- Ga₄Al₂P₃As₃ (space group P-4m2), tin substitutional on gallium (SnGa) (site 1 of 2), 1/16 substitution: r²SCAN calculated maximum gap around the Fermi energy 1.324 eV, calculated occupied-unoccupied gap 0.000 eV
- LiSc₂BiO₆ (space group R3), antimony substitutional on bismuth (SbBi), 14.3% Sb doping: r²SCAN calculated maximum gap around the Fermi energy 2.612 eV, calculated occupied-unoccupied gap 2.612 eV
- stannite Cu₂ZnGeS₄, vanadium substitutional on germanium, 1/4 substitution: DD-PBE0 (remark: doubtful) calculated maximum gap around the Fermi energy 0.953 eV [experimental value: undoped Cu2ZnGeS4 (stannite, I-42m): band gap = 2.25 eV (300 K, direct)]
- Mo₂S₃Se (space group R3m): HSE06+D3(BJ) calculated maximum gap around the Fermi energy 0.598 eV, calculated occupied-unoccupied gap 0.598 eV [experimental value: Mo2S3Se (alloy, P63/mmc): optical gap = 1.79 eV (1 layer, photoluminescence)]
- La2MoO6 (space group P21/c), neutral La interstitial, 36-atom cell: HSEsol calculated maximum gap around the Fermi energy 2.054 eV, calculated occupied-unoccupied gap 1.689 eV, net spin magnetisation per cell 1 μ_B, maximum spin magnetic moment on a single atom 0.542 μ_B [experimental value: undoped La2MoO6 (I-42m): band gap = 3.65 eV (powder, absorption edge from reflection spectrum)]
- Li3Tl2Br5 (space group C2/m): r2SCAN+rVV10 calculated maximum gap around the Fermi energy 3.516 eV, calculated occupied-unoccupied gap 3.516 eV
- TiVO₄ (space group Pmc2₁), bismuth substitutional on vanadium (Bi_V), 1/4 substitution: r2SCANh calculated maximum gap around the Fermi energy 2.237 eV, calculated occupied-unoccupied gap 2.237 eV, net spin magnetisation per cell 2 μ_B, maximum spin magnetic moment on a single atom 0.785 μ_B
- Mg₄HfSnO₈ (space group F-43m), neutral oxygen vacancy (VO) (next to 3 Mg and 1 Sn), supercell size: 28 atoms: HSE06 calculated maximum gap around the Fermi energy 2.907 eV, calculated occupied-unoccupied gap 2.907 eV
- Cs4Cu2SbBi (space group Amm2), neutral Sb-on-Bi antisite, 32-atom cell: DD-RSH-CAM calculated maximum gap around the Fermi energy 1.972 eV, calculated occupied-unoccupied gap 1.972 eV
- AgCuIn₂Sn₂S₈ (space group Imm2): HSE06 calculated maximum gap around the Fermi energy 1.440 eV, calculated occupied-unoccupied gap 1.440 eV
- Rb₂LiLuCl₆ (space group Fm-3m), sulfur substitutional on chlorine (SCl), 1/24 substitution: vdW-DF-cx (remark: doubtful: the run may have ended in a false, metastable or unconverged electronic or spin state) calculated maximum gap around the Fermi energy 4.208 eV, calculated occupied-unoccupied gap 0.000 eV
- ScNiF₅ (space group C2/c), neutral helium at an interstitial site (Heᵢ), supercell size: 28 atoms: HSE03 (remark: not the ground state) calculated maximum gap around the Fermi energy 5.715 eV, calculated occupied-unoccupied gap 5.715 eV, net spin magnetisation per cell 8 μ_B, maximum spin magnetic moment on a single atom 1.799 μ_B
- chalcopyrite CuAlS₂ (space group I-42d), germanium substitutional on aluminum (GeAl), 1/8 substitution: mTASK calculated maximum gap around the Fermi energy 1.585 eV, calculated occupied-unoccupied gap 0.000 eV [experimental value: undoped CuAlS2 (chalcopyrite, I-42d): band gap = 3.5 eV]
- CdHgZn2Te4 (space group Pmm2), neutral Zn vacancy, 32-atom cell: r2SCAN+SOC calculated maximum gap around the Fermi energy 0.764 eV, calculated occupied-unoccupied gap 0.000 eV
- PbCd₅Se₆ (space group R3), sulfur substitutional on selenium (SSe) (site 2 of 4), 1/24 substitution: CAM-B3LYP calculated maximum gap around the Fermi energy 3.729 eV, calculated occupied-unoccupied gap 3.729 eV
- Hg₂Zn₂S₃Se (space group Cm), iodine substitutional on selenium (ISe), 1/4 substitution: GGA-PBEsol calculated maximum gap around the Fermi energy 0.273 eV, calculated occupied-unoccupied gap 0.000 eV